Electronic dielectric constant: theory against experiment

chalcopyrite CuInTe2
- calculated, r2SCAN+rVV10 shifted to the HSE06 gap: 10.3
- calculated, r2SCAN+rVV10 with independent particles and r2SCAN+rVV10's gap, on the r2SCAN+rVV10 structure: 12.2
- calculated, r2SCAN meta-GGA: 11.76
- lab: 9.2 (chalcopyrite)
- lab: 9.3

berlinite-type GaPO4
- calculated, r2SCAN meta-GGA: 2.6
- calculated, DFT (PBEsol): 2.73
- calculated, DFT (PBE): 2.677
- lab: 2.57 (optical)

gamma-InSe (R3m)
- calculated, r2SCAN+rVV10 with independent particles and r2SCAN+rVV10's gap: 8.13
- calculated, r2SCAN meta-GGA: 7.22
- calculated, r2SCAN and r2SCAN+rVV10: 7.23
- lab: 7.34 (layered, in the basal plane, reflectivity)

TeO2 (P43212)
- calculated, DFT (PBE): 5.603
- lab: 5.38 (alpha, tetragonal paratellurite, single crystal, along c, 300 K, FT-IR reflectance)

NaCl-type CaSe
- calculated, DFT (PBE): 5.623
- calculated, PBE0: 4.92
- calculated, DFT-LDA: 6.037
- lab: 5.1 (rock-salt)
- lab: 5.04 (rock-salt)

VO2(M1)
- calculated, PBEsol+U, on the structure from r2SCAN+U: 10.53
- calculated, PBEsol+U: 11.05
- calculated, r2SCAN+U shifted to the HSE06 gap: 7.32
- lab: 9.7
- lab: 12 (295 K, infrared micro-transmission)

2H-SnS2 (P-3m1)
- calculated, DFT (PBE): 5.85
- calculated, r2SCAN meta-GGA: 6.72
- calculated, HSE06 hybrid DFT: 5.27
- lab: 5.7 (along c, infrared reflectivity)
- lab: 7.6 (in the basal plane, infrared reflectivity)

fluorite-type BaF2
- calculated, DFT (PBEsol): 2.405
- calculated, HSE06 hybrid DFT: 2.2
- calculated, DFT (PBE): 2.329
- lab: 2.157 (fluorite, 80 K)